formula  space group  case  functional  result  expt.
LaMgZnTaO6  P42/n  -  a hybrid's calculation of manganese's light (HSE06 ΔSCF on r²SCAN+U's structure, scaled to measurement)  luminescence energy of divalent manganese 2.41 eV  -
BaBeO₂  Cmce, orthorhombic  -  DFT-r2SCAN  G 38 GPa; modulus of elasticity 101 GPa  -
CuAl2-type Fe₂B  -  (001) slab  DFT-r2SCAN  surface energy γ 2.80 J/m^2  -
CsSrPt4Sn4  P4/mmm  -  r²SCAN+rVV10  volume 26.1 A^3/atom  -
NaTaW₂N₄  R3̄m, rhombohedral  -  r²SCAN+rVV10  volume 10.5 A^3/atom  -
Ti₃AlSnB₃  P6̄m2, hexagonal  -  DFT-PBEsol  bulk modulus 149 GPa  -
Ta₃Co₄Be₇Si  Fm3̄m, cubic  (100) slab  DFT-r2SCAN  surface energy γ 2.71 J/m^2  -
Er2CoSbI2  P3m1  neutral I vacancy, I-rich  r²SCAN+rVV10  defect formation energy 3.37 eV  -
Ca₄Ce₄Al₄Ge₃SiO₂₄  R3, rhombohedral  hydrogen in an interstitial position (Hᵢ)  r²SCAN+U  E_b of one added H atom -3.48 eV; change in cell volume induced by one extra hydrogen atom 2.8 Å3; H-induced change in net cell magnetic moment (one atom added) -1 μB  -
B₆AsP₅  P31m, trigonal  (213̄0) slab  DFT-r2SCAN  surface energy γ 1.60 J/m^2  -
YIrO4  P21/c  -  DFT-r2SCAN  volume 12.1 A^3/atom  -
Rb₂GeCl₄  P2₁2₁2, orthorhombic  -  r²SCAN+rVV10  ΔE_f -1.73 eV per atom  -
Cu(NH₃)₂Br  C2/c, monoclinic  -  DFT-HSE06  calculated band gap 3.50 eV  -
NiPt₂  P3̄m1, trigonal  (0001) slab, slab: large  DFT-r2SCAN  r²SCAN adsorption energy of F 0.85 eV  -
SrCa3Mn8O16  Pmn21  -  r²SCAN+U  volume 11.1 A^3/atom  -
InGa₆Se₁₀  R32, rhombohedral  -  the study of doping limits (r²SCAN+rVV10, against HSE06's band edges)  n-type doping limit (E_CBM − E_F) 0.49 eV  -
MgO  P6₃/mmc, hexagonal  (101̄3) slab  DFT-r2SCAN  surface energy γ 1.87 J/m^2  MgO (Fm-3m): surface energy = 1.2 J/m² (experimental)
MgAl₂GeP₄  I4̄2m, tetragonal  -  DFT-r2SCAN  G 43 GPa; modulus of elasticity 110 GPa  -
Bi₃O₂Se₃  I4/mmm, tetragonal  -  DFT-HSE06  calculated smallest direct band-gap energy E_g,dir 0.91 eV  -
Cd₃W₄Se₈Cl₆  P312, trigonal  -  DFT-r2SCAN  ΔE_f -0.93 eV per atom  -
Mg₄GeS₂  Fd3̄m, cubic  -  DFT-HSE06  calculated band gap 1.63 eV  -
Hf2Zr2Tl2C3  R-3m  no spin  DFT-r2SCAN  ΔE_f -0.78 eV per atom  -
Sc₅AsS₆  P1, triclinic  -  DFT-r2SCAN  G 45 GPa; modulus of elasticity 110 GPa  -
2H-CuAlO2  P63/mmc  -  r²SCAN+U  magnetic moment per atom 0.00 Bohr magnetons per atom  -